Simulation summary

the monoclinic copper germanium selenide(010) surface (No. 9) (6.0 Å film) was studied in MACE-MPA-0+D3(BJ) (machine-learned potential), where its surface energy equals 0.58 J/m2.
Measurements on BaFeO3 (Pm-3m) find a saturation moment per atom of 0.7 μB (cubic perovskite, powder, in a saturating field, magnetisation). cubic BaFeO<sub>3</sub> (No. 221) was studied in LDA, where its magnetic moment equals 0.67 μB/atom.
A (010)-cut slab of W<sub>2</sub>GeSi<sub>3</sub> (about 12 Å thick ({110} on the underlying tetragonal axes)) was studied in PBEsol, where its density of states within about 0.2 eV of the Fermi level equals 0.553 states/eV per atom.
Within rigid-ion Morse (force field), tetragonal Mg<sub>3</sub>ZnO<sub>4</sub> (No. 139) is found to have a volume of 9.4 Å³/atom.
Within optB88-vdW, the point defect Zn<sub>Al</sub> in L21 NbRu<sub>2</sub>Al (1 in 8) (remark: doubtful: it includes the strain energy of another functional's geometry) is found to have a substitution energy of 1.38 eV.
BiInO3 (R32) was studied in SevenNet-0 (machine-learned potential), where its formation energy equals -1.38 eV/atom.
Within MACE-MPA-0 (machine-learned potential), the neutral point defect H<sub>i</sub> in monoclinic LiGaSiO<sub>4</sub> (No. 12) (28-atom cell, from the pure elements) is found to have a formation energy of 0.83 eV.
A (11-20)-cut slab of HfZr (about 10 Å thick, with Li for the outermost Hf) was studied in PBE, where its density of states within about 0.2 eV of the Fermi level equals 1.131 states/eV per atom.
The neutral point defect Va<sub>Co</sub> (next to 6 Co, 3 Ge and 4 Si) in monoclinic Co<sub>2</sub>GeSi (No. 4) (32-atom cell) was studied in PBEsol, where its mean outward shift of the defect site's first shell of neighbours equals -0.040 Å and its largest shift of a host atom equals 0.113 Å.
trigonal TaW<sub>2</sub>Ru<sub>9</sub> (No. 164) was studied in PET-OMat-S (machine-learned potential), where its formation energy equals -0.08 eV/atom.
The (100) surface of Sr2FeO3Cl (P4/nmm) (9.7 Å film) was studied in PBEsol (remark: not the ground state; doubtful: differences from other cells or methods may come from unequal k-meshes, smearings or other settings), where its largest spin moment on one atom equals 3.356 μB.
Within PBE, the point defect C<sub>N</sub> (site 2 of 8) in monoclinic Sn<sub>3</sub>GeSi<sub>2</sub>N<sub>8</sub> (No. 6) (12.5% C) (remark: doubtful) is found to have a net spin moment of the cell of 0.111 μB and a largest spin moment on one atom of 0.120 μB.
rhombohedral SnPbGe<sub>2</sub> (No. 160) was studied in PBE+D3(BJ) (remark: doubtful: it includes the strain energy of another functional's geometry), where its formation energy equals 0.18 eV/atom.
Within PBE, the rhombohedral TiVC<sub>2</sub>(10-10) surface (No. 166) (5.2 Å film) is found to have a density of states within about 0.2 eV of the Fermi level of 0.595 states/eV per atom.
Within PBEsol+D3, the tetragonal Ga<sub>3</sub>PAs<sub>2</sub>(100) surface (No. 119) (7.9 Å film) is found to have an ionization potential of 5.05 eV.
Within PBE, rhombohedral Mg<sub>2</sub>CdZn<sub>2</sub>O<sub>5</sub> (No. 160) is found to have a lattice constant a of 3.320 Å and a lattice constant c of 41.32 Å.
monoclinic HfTiCl<sub>8</sub> (No. 3) was studied in r2SCAN+rVV10 (remark: doubtful), where its electron effective mass equals 4.85 m_e.
Within PBE0, In6AlGaTe8 (Amm2) (remark: doubtful: it includes the strain energy of another functional's geometry) is found to have an energy of mixing from In3GaTe4 and In3AlTe4 in the Cmcm structure of 0.079 meV/atom.
the CuPt-type InGaP<sub>2</sub>(11-20) surface (8.1 Å film) was studied in PBE, where its surface energy equals 0.58 J/m2.
In experiments on PbTe (Fm-3m), a = 6.462 Å (rocksalt, 300 K). rocksalt lead telluride (No. 225) was studied in PBE, where its lattice constant a equals 6.569 Å.
Measurements on GeS (Pnma) find an electron affinity of 4.11 eV (photoemission ionisation energy minus band gap). Within PBE0@PBE, a free-standing 2D crystal of orthorhombic germanium monosulfide (3 layers) is found to have an electron affinity of 2.99 eV.
The point defect N<sub>O</sub> (next to 1 Nb and 1 Ti) in tetragonal Pb<sub>2</sub>TiNbO<sub>6</sub> (No. 123) (1 in 18) was studied in PBE (remark: doubtful: it includes the strain energy of another functional's geometry), where its substitution energy equals 2.55 eV.
monoclinic Bi<sub>2</sub>Sb<sub>2</sub>SeTe<sub>5</sub> (No. 12) was studied in PET-MAD-S 1.6+D3(BJ) (machine-learned potential) (remark: without LO-TO splitting), where its highest zone-center phonon equals 168 cm-1.
monoclinic Sc<sub>3</sub>In<sub>2</sub>AlN<sub>6</sub> (No. 12) was studied in SevenNet-0+D3(BJ) (machine-learned potential) (remark: without LO-TO splitting), where its highest zone-center phonon equals 667 cm-1.
The point defect P<sub>Se</sub> in monoclinic ZrSnS<sub>2</sub>Se<sub>2</sub> (No. 10) (1 in 8) was studied in LDA (remark: doubtful: it includes the strain energy of another functional's geometry), where its substitution energy equals 1.63 eV.
The point defect K<sub>Ba</sub> in EuGe2-type barium disilicide (1 in 9) was studied in PBEsol, where its substitution energy equals 1.52 eV.
the rocksalt lanthanum antimonide(001) surface (6.5 Å film) was studied in r2SCAN+D4, where its surface energy equals 0.61 J/m2.
Experiment gives MgGeN2 (Pna21) a band gap of 4.28 eV (film, optical transmittance). wurtzite-derived magnesium germanium nitride was studied in PBEsol, where its calculated smallest direct gap equals 2.764 eV.
Within PBE, the tetragonal SnPb<sub>2</sub>Ge<sub>3</sub>(100) surface (No. 119) (9.0 Å film) is found to have a work function of 4.30 eV.
Within HSE06@PBE, a free-standing 2D crystal of monoclinic HfZr<sub>2</sub>S<sub>6</sub> (No. 12) (1 layer) is found to have a calculated band gap of 2.08 eV.
Measurements on bulk Zr (hexagonal, P63/mmc) find a band gap of 0 eV (a metal, no gap). Within PBEsol, the alpha-zirconium(10-10) surface (13.8 Å film) is found to have a calculated band gap of 0.00 eV.
the rhombohedral SnGe<sub>3</sub>(11-20) surface (No. 160) (6.3 Å film, hydrogen-capped) was studied in PBEsol, where its ionization potential equals 4.60 eV.